Crystal, Symmetry, Case, Method, Remark, Result, measured
BaMnIrAs2, I-4m2, -, DFT (LDA), doubtful: it relaxed to a cell whose proportions differ from the given one's by over 8%, enthalpy of formation -0.60 eV atom⁻¹, -
La₂Zr₂O₇, No. 227, "ε_[001] = -1.6%, uniaxial", DFT (LDA), -, hole eff. mass (directional harmonic avg.) 0.805 m_0, -
TiPdGe2, Pmn21, +1.12% shear strain between [001] and [100], DFT-PBEsol, -, average nearest-neighbour interatomic distance 2.564 Å; min. Ti–1NN distance 2.606 Å; longest Ti–X distance (X = first-shell neighbor) 2.680 Å, -
ordered Sn₀.₂Si₀.₈C, No. 160, +1.2% (112̄0) biaxial strain, DFT-PBEsol, -, cell parameter a 3.199 Å; lattice parameter c 39.68 Å; mass per unit volume 4.159 g cm⁻³; average nearest-neighbour interatomic distance 1.917 Å; min. Si–1NN distance 1.866 Å; longest Si–X distance (X = first-shell neighbor) 1.954 Å, -
CdHgZnS3, Imm2, -, DFT-PBEsol, -, mass per unit volume 5.702 g cm⁻³; average nearest-neighbour interatomic distance 2.435 Å; cell parameter a 4.000 Å; unit cell dimension b 4.005 Å; lattice parameter c 17.25 Å; mean S-site bond distance (CN = 4) 2.467 Å, -
ordered Sn₀.₃Ge₀.₆Si₀.₁, No. 160, -0.5% (0001) biaxial strain, DFT (LDA), -, V/N 25.6 A^3/atom, -
ordered ZnS₀.₅Te₀.₅, No. 186, -, DFT-PBEsol, -, frequency of the lowest Γ-point optical mode (negative values denote imaginary frequencies) 34.00 1/cm, -
PbWSe₄, No. 88, -, r2SCAN+rVV10, -, elastic-constant Debye temperature TD 118.5 K, -
InAgO, No. 123, -, SevenNet-l3i5 (machine-learned potential), -, V/N 17.4 A^3/atom, -
Ba₂TiRuO₆, No. 123, at a pressure of 4 GPa, DFT-PBE, -, change in cell volume -2.300 %, -
Zr₄O₇S, No. 25, -, DFT-PBEsol, -, enthalpy of formation -3.16 eV atom⁻¹, -
ordered AuIn₀.₅Ga₀.₅O₂, No. 12, -, PET-MAD-S 1.6 (machine-learned potential), -, V/N 13.4 A^3/atom, -
AuLi3, Fm-3m, -, DFT-PBE, -, mass per unit volume 5.727 g cm⁻³; average nearest-neighbour interatomic distance 2.737 Å; cell parameter a 6.321 Å; mean Li-site bond distance (CN = 8) 2.737 Å, a = 6.302 Å (Fe3Al type (D0_3))
Co₂Ni₃Si₁₀, No. 139, -2.25% (001) biaxial strain, DFT-PBE, -, calculated E_gap 0.00 eV, -
ordered MgSn₀.₅Ge₀.₅N₂, No. 7, -0.75% (100) biaxial strain, DFT-PBE, -, V/N 13.0 A^3/atom, -
α-Si3N4, P31c, -, GFN1-xTB (tight binding), -, me* 0.88 m_0, "Si3N4 (amorphous): electron mass 0.5 m_e (film, approximate value)"
GeSi₂N₄, No. 122, -, PBE0, -, calculated E_gap 5.29 eV, -
BaEuAl₈, No. 65, -, PET-OMat-S (machine-learned potential), -, frequency of the lowest Γ-point optical mode (negative values denote imaginary frequencies) 60.88 1/cm, -
L12 Pd₃Sn, -, -, RPBE, -, V/N 16.9 A^3/atom, volume 15.61 Å³/atom (diffraction)
La₂AuCoSb₄, No. 115, "+1.5% (001) biaxial strain, out-of-plane dimension fixed", DFT (LDA), -, average nearest-neighbour interatomic distance 2.942 Å; min. Sb–1NN distance 2.692 Å; longest Sb–X distance (X = first-shell neighbor) 3.379 Å, -
ordered Ga₀.₂Al₀.₈, No. 139, -, MACE-MPA-0 (machine-learned potential), -, bulk modulus K 77 GPa, -
NaCrO₂, No. 12, -, revPBE, -, largest local magnetic moment (spin contribution) 2.606 μ_B, -
rock-salt VN, Fm-3m, -, DFT-PBE, -, V/N 8.7 A^3/atom, volume 8.77 Å³/atom (diffraction)
MoVSn₂Se₈, No. 6, -0.8% (001) biaxial strain, rev-vdW-DF2, -, cell parameter a 8.758 Å; unit cell dimension b 3.515 Å; lattice parameter c 9.026 Å; mass per unit volume 6.075 g cm⁻³; average nearest-neighbour interatomic distance 2.591 Å; min. V–1NN distance 2.450 Å, -